compound & symmetry & case & theory & remark & result & experiment \\
\hline
(11-20)-oriented CdInAlO$_4$ surface & R3m, No. 160 & 8.3 Å slab & PBE+D3 & - & ionization potential 5.8 eV & - \\
NiO (nickelous oxide) & R-3m, No. 166 & Cu incorporated on the Ni sublattice (CuNi), 1 in every 14 substituted & PBE0 & doubtful & calculated widest gap near the Fermi level 3.088 eV; calculated gap between filled and empty levels 3.088 eV & undoped NiO (R-3m): band gap = 4.0 eV (powder, O K-edge x-ray emission and absorption) \\